ZrPtGe2 (Pmc21, No. 26) was studied in revTPSS, where its density of states within about 0.2 eV of the Fermi level equals 0.487 states/eV per atom.
ordered SnS1.5Se0.5 (P3m1, No. 156) was studied in GW (G0W0 from LDA), where its calculated smallest direct gap equals 1.513 eV.
TaSn2Se6 (P-3m1, No. 164) (+3% equibiaxial strain in (0001)) was studied in PBE+D3(BJ), where its density of states within about 0.2 eV of the Fermi level equals 0.304 states/eV per atom, its energy relative to the unstrained cell equals 17.08 meV/atom and its mean in-plane stress, positive in tension equals 3.586 GPa.
Mn6RuPtN2 (P4/mmm, No. 123) (-2% equibiaxial strain in (110)) was studied in SevenNet-0 (machine-learned potential), where its volume equals 11.0 Å³/atom.
Within r²SCAN, ordered W0.375Mo0.625N (P-6m2, No. 187) (-1.5% equibiaxial strain in (0001)) is found to have a density of states within about 0.4 eV of the Fermi level of 0.358 states/eV per atom, an energy relative to the unstrained cell of 11.59 meV/atom and a mean in-plane stress, positive in tension of -12.25 GPa.
Within rev-vdW-DF2, MnPS3 (C2/m, No. 12) (uniaxially strained by +1.5% along [010]) is found to have a calculated smallest direct gap of 1.090 eV. In experiments on unstrained MnPS3 (monoclinic, C2/m), the band gap is 3.0 eV.
Within LDA, WMoS2Se2 (P-6m2, No. 187) is found to have a calculated smallest direct gap of 1.159 eV. In experiments on WMoS2Se2 (alloy, P63/mmc), the optical gap is 1.74 eV (nanostructure, UV-Vis absorbance).
NbWAs2P2 (Cm, No. 8) (uniaxially strained by -3% along [001]) was studied in GGA-PBEsol, where its volume equals 16.1 Å³/atom.
R8 Si (-2% equibiaxial strain in (0001)) was studied in SCC-DFTB (tight binding), where its lowest optical phonon at the zone centre (negative if imaginary) equals 124.5 cm⁻¹.
ordered Hf0.25Ti0.75N (Cmmm, No. 65) was studied in HSE06, where its calculated band gap equals 0.00 eV.
TiCr2Ge6 (C222, No. 21) (-4.5% biaxial (001) strain at constant perpendicular cell length) was studied in GGA-PBEsol, where its density of states within about 0.2 eV of the Fermi level equals 0.360 states/eV per atom, its spin polarisation near the Fermi level equals -18.74 % and its largest spin moment on one atom equals 0.978 μB.
Ga2Se3 (P6122, No. 178) (pressurized to 1.5 GPa) was studied in GGA-PBEsol, where its lattice constant a equals 6.604 Å, its lattice constant c equals 18.75 Å, its density equals 5.294 g/cm³, its mean distance to the nearest neighbour equals 2.378 Å, its shortest distance from Se to its first shell of neighbours equals 2.349 Å and its longest distance from Se to its first shell of neighbours equals 2.484 Å.
Within PBE0, ordered Si0.5Ge0.5 (Ama2, No. 40) is found to have a calculated smallest direct gap of 1.723 eV.
Within GGA-PBE, cubic Laves phase NbCo2 (+1.5% equibiaxial strain in (001)) is found to have a volume of 12.8 Å³/atom. In experiments on unstrained NbCo2 (Fd-3m), the volume is 12.95 Å³/atom (diffraction).
Within MACE-MPA-0 (machine-learned potential), Sc2InN3 (P-3m1) is found to have a volume of 12.0 Å³/atom.
Within GGA-PBEsol, a nanosheet of B2PN (uniaxial ε = -0.8% along the shortest lattice translation) is found to have an ionization energy of 4.72 eV.